| crystal | symmetry | case | observed | theory | average volume per atom [Å^3/atom] |
|---|---|---|---|---|---|
| CdGeAs4P2 | P-6m2 | under 3 GPa | - | PET-OMAD-S (machine-learned potential) | 18 |
| 3C-Ag | - | - | volume = 16.87 Å³/atom (diffraction) | EAM (force field) | 17 |
| SnSiO4 | F-43m | - | - | PBE | 23 |
| InGa2Sb3 | P3m1 | - | - | PBEsol+D3(BJ) | 29 |
| Ge2InSbTe5 | P3m1 | -3% [1-100] uniaxial strain | - | rev-vdW-DF2 | 31 |
| TaTiPd2Si4 | Pm | under 5 GPa | - | PBE | 15 |
| AlBNP | P-6m2 | (0001) plane strained biaxially by +2% | - | PET-OMat-S+D3(BJ) (machine-learned potential) | 15 |
| SnMoSe4 | P-6m2 | (0001) plane strained biaxially by +1.5% | - | LDA | 22 |
| TlFeNbO4 | P4_322 | - | - | PBE+U | 15 |
| SrMgCuSb2 | P3m1 | - | - | RPBE | 29 |
| As2Se3 | C2/m | (100) plane strained biaxially by +4.5% | unstrained As2Se3 (C2/m): volume = 23.13 Å³/atom (diffraction) | MACE-MPA-0+D3(BJ) (machine-learned potential) | 26 |
| MgAgAs-type ErNiSb | - | - | volume = 20.55 Å³/atom (diffraction) | PBEsol | 20 |
| Fe6CoPd | Amm2 | - | - | EAM (force field) | 12 |
| Cd2SSe | P4/mmm | under 8 GPa | - | PBE+D3 | 20 |
| TiNbN2 | P4/mmm | -1% [110] uniaxial strain | - | PET-MAD-S 1.6 (machine-learned potential) | 10 |
| AlN | Fm-3m | - | AlN (P63mc): volume = 10.43 Å³/atom (diffraction) | PBE | 8 |